First-principles data

Formula  Space group  Case  Functional  Remark  Result  lab value
Si4CGe3  P3m1  (11-20) surface, 9.2 Å film  r2SCAN  -  CBM depth below vacuum 4.59 eV  -
SrHfP₂ (112̄0)  R3m  5.7 Å film  HSE06  -  computed Eg 0.64 eV  -
ordered Mg₀.₇₅Zn₀.₂₅O (100)  P4/nmm  4.5 Å film  PBEsol+D3(BJ)  doubtful: it includes the strain energy of another functional's geometry  surface energy σ 2.97 J m-2  -
α-TiAu  -  Fe-on-Ti substitution, 1 in 16  vdW-DF-C09  -  electronic DOS in a window of about ±0.4 eV centered on the Fermi energy 0.684 states/eV per atom; spin polarization near the Fermi level 4.96 %; net spin magnetic moment per cell 2.883 Bohr magnetons; maximum atom-resolved spin moment 2.670 Bohr magnetons  -
ScCoGa₃  Pm3̄m  Li-on-Ga substitution (14-fold site), 1 in 18  r2SCAN+SOC  -  electronic DOS in a window of about ±0.4 eV centered on the Fermi energy 0.461 states/eV per atom  -
Y₃Ni₂Zn  P4/mmm  neutral Ni vacancy, 24-atom cell, from the pure elements  HSE06  doubtful: it includes the strain energy of another functional's geometry  defect formation enthalpy ΔHf 1.16 eV  -
Hg₂Zn₃CdS₂Se₄  P1  -  PET-OMat-S+D3(BJ) (machine-learned potential)  -  E_form -0.51 eV per atom  -
delta-GaSe  P63mc  -  r2SCAN+D3(BJ)  -  a-axis lattice constant 3.754 Å; lattice parameter c 32.19 Å  a = 3.755, c = 31.99 Å (4-layer polytype, crystal structure determination)
Fe₃As (111)  Pm3̄m  4.1 Å film  LDA  doubtful  spin polarization near the Fermi level -0.61 %  -
MgAuAg₃  C2/c  -  AM05  -  electronic DOS in a window of about ±0.4 eV centered on the Fermi energy 0.270 states/eV per atom  -
orthorhombic perovskite scandium orthoaluminate  -  -  HSE06  -  computed smallest valence-to-conduction band gap at the same k-point 6.771 eV  -
Rb₂PdH₄  I4/mmm  Ba-on-Rb substitution, 1 in 8  r2SCAN  -  a-axis lattice constant 5.991 Å; lattice parameter c 8.141 Å; mean dopant-site bond length (CN = 8) 2.822 Å; relative variation of the volume per atom -1.925 %  -
Ta₂MoCo₈Ni  P3m1  neutral Ta vacancy (next to 10 Co, 3 Ni and 3 Ta), 36-atom cell, from the pure elements  PET-OMat-S (machine-learned potential)  -  defect formation enthalpy ΔHf 3.33 eV  -
FeCo₄Ga₃  P4/mmm  Os-on-Fe substitution, 1 in 4  PET-OMat-S (machine-learned potential)  -  substitutional energy 1.22 eV  -
Hf₂NbSb  P4/mmm  -  HSE06  -  electronic DOS in a window of about ±0.4 eV centered on the Fermi energy 0.499 states/eV per atom  -
D022 VPd3  I4/mmm  (100) surface, 3.8 Å film  PBEsol+SOC  not the ground state  net magnetic moment μ 0.38 Bohr magnetons per atom  -
Hf3TaRu4  P4/mmm  Zr substituting for Hf (site 2 of 2), 1 in 12  r2SCAN+rVV10  doubtful: it includes the strain energy of another functional's geometry  substitutional energy 0.30 eV  -
Zr₅NbC₆  C2/m  N-on-C substitution (site 2 of 2), 1 in 18  r2SCAN  -  substitutional energy -1.88 eV  -
BaSi₂ (barium silicide)  P4₃32  Bi-on-Si substitution, 1 in 32  SOGGA11-X  doubtful  computed largest energy gap near the Fermi level 1.298 eV; computed energy separation between the highest filled and lowest empty states 1.298 eV  undoped BaSi2 (phase not stated): band gap 1.3 eV (indirect, approximate)
MgGa₂GeN₄ (100)  I4̄2m  4.6 Å film  PBEsol  -  E_vac − EF 5.71 eV  -
Ca₂TaNb₃Ru₆  I4mm  -  HSE12s  -  atomic volume 17.0 Å3/atom  -
TiVAl₂ (110)  P4/mmm  9.6 Å film  HSE06  -  electronic DOS in a window of about ±0.2 eV centered on the Fermi energy 0.433 states/eV per atom  -
Sc3As2Te  P63/mmc  Se substituting for Te, 1 in 8  HSE06  -  substitutional energy -0.69 eV  -
MnRuBi₂P₂  Pm  -  r2SCAN  -  crystal density 8.701 g/cm^3; average distance from each atom to its closest neighbor 2.461 Å; a-axis lattice constant 5.571 Å; unit-cell parameter b 3.365 Å; lattice parameter c 6.474 Å; ∠(a, c) of the conventional cell 90.01 deg  -